Calculated properties

## SnZnS₂ (Pm), (010)-plane biaxial strain: -3%
rev-vdW-DF2 results
energy relative to the unstrained cell: 7.683 meV/atom
mean in-plane stress, positive in tension: -1.614 GPa

## YAuOTe (P3m1)
LAK results
density of states within about 0.2 eV of the Fermi level: 0.271 states/eV per atom
mean Fermi velocity: 3.076 10⁵ m/s

## PZT 50/50 (Pb₂ZrTiO₆) (I4/m)
PBE results
remark: doubtful
hole mass (harmonic mean over directions): 0.736 m_e

## ScGa₄Al₃N₈ (Pm)
PET-OMAD-S+D3(BJ) (machine-learned potential) results
formation energy: -1.12 eV/atom

## In₂WO₆ (P4₂/mnm), (001)-plane biaxial strain: -2%
PET-MAD-S 1.6 (machine-learned potential) results
volume: 12.0 Å³/atom

## Ge₃Si (R3m), (101̄0)-plane biaxial strain: -3%
PBE results
remark: without LO-TO splitting
highest zone-center phonon: 407 cm-1

## SrGa₂H₂ (P3̄m1)
PET-OMat-S (machine-learned potential) results
volume: 15.8 Å³/atom
experiment: volume 15.71 Å³/atom (diffraction)

## Ba₃Al₂In₂ (Immm)
vdW-DF-C09 results
volume: 35.3 Å³/atom